formula	space group	case	functional	remark	result	observed
monoclinic PtNiGe$_2$	P2$_1$/m, monoclinic	-	LDA	-	volume 14.5 Å³/atom	-
(001) orthorhombic MnFe$_2$ surface	Fmmm, orthorhombic	18.1 Å slab	r²SCAN	doubtful	density of states within about 0.2 eV of the Fermi level 1.318 states/eV per atom; spin polarisation near the Fermi level -8.62 %; largest spin moment on one atom 2.796 μB	-
PdPt3Si4	Amm2	Co substituting for Pt (site 2 of 2), 16.7% Co	rSCAN	-	density of states within about 0.4 eV of the Fermi level 0.140 states/eV per atom	-
hexagonal Mo$_3$InTe$_3$	P6$_3$/m, hexagonal	-	PET-OMAD-S (machine-learned potential)	-	formation energy -0.21 eV/atom	-
half-Heusler MgAuSn	-	neutral tin vacancy defect, 24 atoms/cell	r2SCAN+rVV10	doubtful	density of states within about 0.4 eV of the Fermi level 0.334 states/eV per atom	-
full-Heusler Co$_2$FeAl	-	-	GGA-PBEsol	-	largest spin moment on one atom 2.738 μB	CoFe0.5Al0.5 (Pm-3m): ordered moment 2.68 μB (film, 10 nm, for Fe, 300 K, XMCD sum rules)
(010) monoclinic Cd$_3$ZnSe$_2$Te$_2$ surface	Cm, monoclinic	4.4 Å slab	PW91	-	electron affinity 3.39 eV	-
tetragonal Sr$_2$SeS	P4/mmm, tetragonal	phosphorus atom occupying a selenium lattice site, substituted fraction x = 1/8	PET-OMat-S (machine-learned potential)	-	substitution energy 2.58 eV	-
zinc-blende BP	F-43m	(110) surface, 16.0 Å film	PBEsol+D3	-	calculated band gap 0.28 eV	bulk BP (F-43m): band gap 2.1 eV
tetragonal Rb$_2$ClI	P4/mmm, tetragonal	-	r2SCAN+rVV10	-	mean electron effective mass 0.34 m_e	-
hexagonal TaNbN$_2$	P-6m2, hexagonal	-	vdW-DF2	-	density of states within about 0.4 eV of the Fermi level 0.093 states/eV per atom	-
Cs2MnTe2	C2/c	Ba substituting for Cs, 1 in 12	r²SCAN	-	lattice constant a 10.66 Å; lattice constant b 15.30 Å; lattice constant c 7.137 Å; mean distance from the doped site to its 10 nearest neighbours 3.872 Å; change in volume per atom -2.173 %	-
lautite (CuAsS)	Pnma	-	GGA-PBEsol	-	volume 18.9 Å³/atom	volume 19.35 Å³/atom (298 K, diffraction)
(0001) hexagonal tantalum digermanide surface	P6$_2$22, hexagonal	4.5 Å slab	GGA-PBEsol	-	density of states within about 0.2 eV of the Fermi level 0.603 states/eV per atom	-
trigonal CaAlAs	P3m1, trigonal	neutral aluminum vacancy defect, 27 atoms/cell	LAK	-	density of states within about 0.4 eV of the Fermi level 0.154 states/eV per atom	-
(100) monoclinic SnGeSi surface	C2/m, monoclinic	18.7 Å slab, dangling bonds saturated with H	GGA-PBE	doubtful: it includes the strain energy of another functional's geometry	surface energy relative to the bulk and H2 molecules 0.318 J/m²	-